First-principles data

β-WB, uniaxially strained by -1.6% along [010] by HSE06 => calculated band gap 0.00 eV; vs experiment: unstrained WB (Cmcm): band gap = 0 eV (a metal, no gap)
Zr2MoGe2 (#127) by r2SCAN => volume 17.9 Å³/atom